Task: estimate the LDA result for NaNCO in R-3.
Answer: ΔH$_{f}$ -0.30 eV/atom

Q: What does PBEsol give for trigonal ordered Al$_{0.5}$In$_{0.5}$AgO$_{2}$ in P$\bar{3}$m1?
A: The ΔH$_{f}$ is -1.46 eV/atom.

Q: What does PET-MAD-S 1.6 (machine-learned potential) give for rhombohedral CsLaTeSe in R3m?
A: The ΔH$_{f}$ is -1.95 eV/atom.

Task: estimate the HSE06 result for orthorhombic ordered Sn$_{1.5}$Ge$_{0.5}$C in Imm2.
Answer: ΔH$_{f}$ 0.71 eV/atom

Q: What does PET-OMat-S (machine-learned potential) give for orthorhombic ordered YCo$_{2}$Si$_{0.5}$Ge$_{0.5}$As in Amm2?
A: The ΔH$_{f}$ is -0.73 eV/atom.

Task: estimate the SevenNet-0 (machine-learned potential) result for orthorhombic Al$_{5}$N$_{3}$O$_{3}$ in Pmm2.
Answer: ΔH$_{f}$ -2.09 eV/atom

Q: What does r2SCAN+D3(BJ) give for Ru2Al3 in P-3m1?
A: The ΔH$_{f}$ is -0.48 eV/atom.

Task: estimate the PET-OMAD-S (machine-learned potential) result for K2MgPbTe4 in I-42m.
Answer: ΔH$_{f}$ -0.66 eV/atom

Q: What does r2SCAN give for tetragonal KBaOH in P4/nmm?
A: The ΔH$_{f}$ is -1.27 eV/atom.

Task: estimate the r2SCAN result for Cu3ScAl2O6 in C2/m.
Answer: ΔH$_{f}$ -2.40 eV/atom

Q: What does PET-OMat-S (machine-learned potential) give for tetragonal platinum silicide in P4/nmm?
A: The ΔH$_{f}$ is -0.59 eV/atom.
Experimentally, PtSi (Pnma) has a formation enthalpy of -120 kJ/mol (298.15 K).

Task: estimate the PET-OMat-S (machine-learned potential) result for trigonal RuCoNiAl$_{3}$ in P3m1.
Answer: ΔH$_{f}$ -0.65 eV/atom

Q: What does r2SCAN give for monoclinic K$_{2}$CaSnGeS$_{4}$ in Cm?
A: The ΔH$_{f}$ is -1.23 eV/atom.

Q: What does PBEsol give for monoclinic ordered Ba$_{0.5}$Ca$_{0.5}$AgAs$_{0.5}$P$_{0.5}$ in C2/m?
A: The ΔH$_{f}$ is -0.79 eV/atom.

Task: estimate the r2SCAN+rVV10 result for trigonal ordered PbS$_{0.75}$Se$_{0.75}$Te$_{0.5}$ in P3m1.
Answer: ΔH$_{f}$ -0.14 eV/atom

Task: estimate the HSE06 result for BaSnS3 in C2/m.
Answer: ΔH$_{f}$ -1.20 eV/atom

Q: What does PBEsol give for trigonal CsZnInBr$_{6}$ in P312?
A: The ΔH$_{f}$ is -1.20 eV/atom.

Q: What does LDA give for trigonal Al$_{6}$P$_{3}$As$_{2}$Sb in P3m1?
A: The ΔH$_{f}$ is -0.44 eV/atom.

Task: estimate the PET-OMat-S (machine-learned potential) result for monoclinic ordered Zn$_{2}$Ta$_{0.5}$Nb$_{0.5}$N$_{3}$ in Cm.
Answer: ΔH$_{f}$ -0.51 eV/atom

Task: estimate the HSE06 result for NiAu3In2 in P-3m1.
Answer: ΔH$_{f}$ -0.10 eV/atom

Q: What does r2SCAN give for cubic PdSi$_{2}$ in Fm$\bar{3}$m?
A: The ΔH$_{f}$ is -0.15 eV/atom.

Q: What does LDA give for tetragonal Nb$_{2}$PtCu in I4/mmm?
A: The ΔH$_{f}$ is -0.29 eV/atom.

Q: What does BEEF-vdW give for hexagonal Lu$_{4}$SnC$_{2}$Sb in P$\bar{6}$m2?
A: The ΔH$_{f}$ is -0.64 eV/atom.

Task: estimate the r2SCAN+SOC result for tetragonal ordered Ti$_{0.75}$Hf$_{0.25}$Zn in P4/mmm.
Answer: ΔH$_{f}$ -0.23 eV/atom

Task: estimate the MACE-MPA-0 (machine-learned potential) result for AlCo3Ge2 in P6/mmm.
Answer: ΔH$_{f}$ -0.28 eV/atom

Task: estimate the PBEsol result for Sr2ZnI6 in C2/m (remark: doubtful: it includes the strain energy of another functional's geometry).
Answer: ΔH$_{f}$ -1.46 eV/atom

Task: estimate the HSE06 result for tetragonal Rb$_{2}$SCl$_{4}$IBr in I4mm.
Answer: ΔH$_{f}$ -0.92 eV/atom

Task: estimate the SevenNet-0 (machine-learned potential) result for rhombohedral WCu$_{5}$ in R32.
Answer: ΔH$_{f}$ 0.28 eV/atom

Q: What does rev-vdW-DF2 give for monoclinic Sr$_{2}$ZnAsSb in P2$_{1}$/m?
A: The ΔH$_{f}$ is -0.88 eV/atom.

Task: estimate the HSE06 result for Sc2TaNbSe8 in C2.
Answer: ΔH$_{f}$ -1.11 eV/atom

Task: estimate the HSE06 result for Au3Sn6BiSb2 in C2/m.
Answer: ΔH$_{f}$ 0.00 eV/atom

Q: What does HSE06 give for monoclinic MgFe$_{2}$O$_{3}$ in C2/m (remark: not the ground state; doubtful)?
A: The ΔH$_{f}$ is -1.94 eV/atom.